{"compound": "Co2RhNi2Al5", "space_group": "P4mm", "method": "GGA-PBEsol", "remark": "doubtful", "magnetization M [μB/atom]": 0.02}
{"compound": "NiMoF6", "space_group": "R-3", "method": "MACE-MPA-0 (machine-learned potential)", "frequency of the lowest Γ-point optical mode (negative values denote imaginary frequencies) [cm^-1]": 87.36}
{"compound": "Cu3Au-type Pd3Sn", "experimental value": "volume 15.61 Å³/atom (diffraction)", "method": "TM", "cell volume per atom [Å^3/atom]": 15.8}
{"compound": "C12H16Cl2AuN4O2", "space_group": "P-1", "system": "-0.8% isotropic strain within the (001) plane", "method": "HSE06+D3(BJ)", "cell volume per atom [Å^3/atom]": 10.1}
{"compound": "HgZn4S2Se3", "space_group": "R3m", "system": "-1.6% biaxial strain in the (10-10) plane", "method": "HSE", "calculated minimum direct band gap [eV]": 1.865, "strain energy E_s [meV/atom]": 4.339, "avg. in-plane stress (+ = tension) [GPa]": -1.808}
{"compound": "CdHg4S3Te2", "space_group": "Imm2", "method": "GGA-PBEsol", "cell volume per atom [Å^3/atom]": 28.8}
{"compound": "CsErCdTe3", "space_group": "Cmcm", "system": "+1.5% uniaxial strain along [001], other dimensions held", "method": "r²SCAN", "magnetization M [μB/atom]": 0.50}
{"compound": "Mg3Y3PtCu2", "space_group": "P-62m", "system": "P = 8 GPa", "method": "HSE", "density of states within about 0.2 eV of the Fermi energy [states/eV per atom]": 0.722}
{"compound": "Fr2NaLiTe2", "space_group": "P-4m2", "method": "GGA-PBEsol", "formation energy per atom [eV per atom]": -0.98}
{"compound": "davemaoite (monocalcium silicate)", "space_group": "Pm-3m", "system": "-3% [001] uniaxial strain", "method": "rigid-ion Morse (force field)", "strain energy E_s [meV/atom]": 4.198, "uniaxial tensile stress (negative in compression) [GPa]": -4.724}
{"compound": "PdFeO2", "space_group": "R-3m", "method": "PET-OMat-S (machine-learned potential)", "bulk modulus B [GPa]": 147}
{"compound": "Mo2Ga2C", "space_group": "P63/mmc", "method": "PET-OMAD-S (machine-learned potential)", "frequency of the lowest Γ-point optical mode (negative values denote imaginary frequencies) [cm^-1]": 19.82}